AuB (I4/mmm, tetragonal) / DFT (PBEsol) / bulk resistivity at room temperature: 16 uOhm cm
SrGe$_2$BrCl$_5$ (Cm, monoclinic) / rVV10 (remark: doubtful: the cells may differ in a second way, such as a distortion that only some of them made, so their differences needn't come from the stated change) / heat of formation: -1.5 eV per atom
Cu3Au-type Pt$_3$Cd / DFT (PBEsol) / volume: 16 Å³ per atom
WVTiC$_3$ (P-6, hexagonal) / DFT (PBEsol) / near-Fermi-level density of states (DOS, window half-width ≈ 0.2 eV): 1.030 states/eV per atom / DOS spin polarization near E$_F$: -0.66 % / Hill shear modulus: 132.3 GPa / E$_{VRH}$: 345.4 GPa / elastic stiffness coefficient c$_{11}$: 460.1 GPa / elastic stiffness coefficient c$_{12}$: 196.6 GPa
orthorhombic NiGe (Pnma), -0.8% biaxial strain in the (010) plane / HSE06 hybrid DFT / volume: 13 Å³ per atom; vs experimental value: unstrained NiGe (Pnma): volume 13.40 Å³/atom (diffraction)
Ba$_2$MnZn$_2$As$_2$O$_2$ (I4/mmm, tetragonal), (001) in-plane biaxial strain of +1% / HSE06 hybrid DFT / volume: 20 Å³ per atom
PbBrI (P2$_1$/m, monoclinic), (100) in-plane biaxial strain of +1% / vdW-DF2 / theoretical E$_{gap}$: 2.4 eV
Pb$_3$Ge$_5$ (R3m, rhombohedral) / DFT (PBEsol) / near-Fermi-level density of states (DOS, window half-width ≈ 0.2 eV): 0.372 states/eV per atom
BaVN$_3$ (Cmcm, orthorhombic) / r2SCAN meta-GGA / near-Fermi-level density of states (DOS, window half-width ≈ 0.4 eV): 0.173 states/eV per atom
Sr$_2$PtH$_4$ (I4/mmm, tetragonal), (001) in-plane biaxial strain of +1% / vdW-DF3-opt1 / softest optical mode frequency at q = 0 (negative if unstable): 85.23 1/cm
Ag2HgGeTeSSe2 (P1) / DFT (PBEsol) / B$_0$: 46 GPa
BaZn3Si (I4mm) / PET-MAD-S 1.6 (machine-learned potential) / elastic stiffness coefficient c$_{44}$: 44.60 GPa / polycrystalline Poisson's ratio ν (Hill average): 0.263 / aggregate compressional wave velocity V$_P$: 4.080 km/s / transverse acoustic velocity v$_T$ in polycrystalline form: 2.313 km/s / Debye characteristic temperature from elastic data: 278.5 K